Experimentally, NaAlSiO4 (P32) has a volume of 13.44 Å³/atom (300 K, diffraction). When NaAlSiO4 (space group P63) (no spin) is calculated with r2SCAN, the volume per atom is 18.0 Å3/atom.
Measurements on HgK (P-1) find a volume of 36.73 Å³/atom (diffraction). We ran r2SCAN on HgK (space group P-1, triclinic) and found that its volume per atom is 37.4 Å3/atom.
We ran r2SCAN on OsV<sub>2</sub>Si<sub>2</sub> (space group P4/mbm, tetragonal) and found that its volume per atom is 12.9 Å3/atom.
Measurements on TiCaO3 (Pnma) find a volume of 11.17 Å³/atom (298 K, diffraction). When TiCaO<sub>3</sub> (space group R-3, rhombohedral) is calculated with HSE06, the volume per atom is 12.1 Å3/atom.
We ran r2SCAN on AlLiS<sub>4</sub> (space group P2<sub>1</sub>/c, monoclinic) and found that its volume per atom is 17.6 Å3/atom.
When Cs2NaTaO4 (space group P21/m) is calculated with r2SCAN, the volume per atom is 20.9 Å3/atom.
We ran r2SCAN on Fe2Al (space group P-3m1) and found that its volume per atom is 12.3 Å3/atom.
We ran r2SCAN on GaZn<sub>2</sub>AgSe<sub>4</sub> (space group I-42m, tetragonal) and found that its volume per atom is 23.8 Å3/atom.
As measured, Cs3SbO3 (P213) has a volume of 27.24 Å³/atom (293 K, diffraction). When Cs3SbO3 (space group P213) is calculated with r2SCAN, the volume per atom is 27.9 Å3/atom.
When YAl3C3 (space group P63/mmc) is calculated with r2SCAN, the volume per atom is 12.5 Å3/atom.
We ran r2SCAN+rVV10 on AlSiCN (space group P3m1, trigonal) and found that its volume per atom is 10.6 Å3/atom.
When LuNO<sub>2</sub>Cl<sub>2</sub> (space group Amm2, orthorhombic) is calculated with rev-vdW-DF2, the volume per atom is 19.9 Å3/atom.